compound; symmetry; system; method; remark; result; experiment
hexagonal GeCu; P63/mmc; -; MS2; -; near-Fermi-level density of states (DOS, window half-width ≈ 0.2 eV) 0.331 states/eV per atom; -
trigonal SiC; P3m1; -; r²SCANh; -; calculated minimum vertical band gap 3.904 eV; SiC (cubic, F-43m): smallest direct gap 6.0 eV (300 K)
InAl3PSb3; Pmm2; -; HSE06 hybrid DFT; -; "longitudinal acoustic velocity (polycrystalline average) 4.850 km s⁻¹; vt (polycrystal) 2.732 km s⁻¹; Debye temperature from elastic constants 297.6 K"; -
tetragonal Y3ScAu4; P4/mmm; -; DFT-LDA; doubtful: it includes the strain energy of another functional's geometry; E_form -0.85 eV per atom; -
V2CSn MAX phase; P63/mmc; -; r2SCAN meta-GGA; -; "a 3.116 Å; cell parameter along the c axis 12.83 Å; density 7.159 g/cm³; average nearest-neighbor distance 2.251 Å"; a = 2.979, c = 13.444 Å
Cs2SnCl4Br2; C2/m; -; r2SCAN meta-GGA; -; electron effective mass 0.70 m₀; -
cubic MnIrCoSi; F-43m; at 12 GPa; r2SCAN meta-GGA; -; "near-Fermi-level density of states (DOS, window half-width ≈ 0.2 eV) 0.214 states/eV per atom; ⟨vF⟩ 6.729 10⁵ m/s; spin polarization P close to the Fermi level 99.93 %; largest atomic spin magnetic moment 3.428 μB"; -
tetragonal W2B; I4/mcm; -; OFR2; -; near-Fermi-level density of states (DOS, window half-width ≈ 0.2 eV) 0.560 states/eV per atom; -
orthorhombic WVSiGe3; Amm2; -; optB86b-vdW; -; E_form -0.11 eV per atom; -
SrGa2S4; I422; -; optB88-vdW; -; E_form -1.30 eV per atom; -
triclinic RbLi2BiBr3Cl3; P1; -1% biaxial strain in the (100) plane; r2SCAN meta-GGA; -; "d_max from Rb to its first coordination shell 3.557 Å; strain perpendicular to the (100) plane 0.767 %"; -
rhombohedral InAl4P3Sb2; R3m; -; DFT (PBEsol); -; E_form -0.27 eV per atom; -
tetragonal La2FeAlO6; I4/m; -; HLE17; not the ground state; largest atomic spin magnetic moment 0.983 μB; -
orthorhombic ordered Sn0.2Ge0.4Si0.4; Imm2; -; DFT-LDA; -; E_form 0.08 eV per atom; -
rhombohedral Sc2InAl2N5; R-3m; -; DFT-LDA; -; calculated minimum vertical band gap 1.582 eV; -
orthorhombic V6Ga2C; Immm; -; r2SCAN meta-GGA; without LO-TO splitting; ω_max(Γ) 736 cm-1; -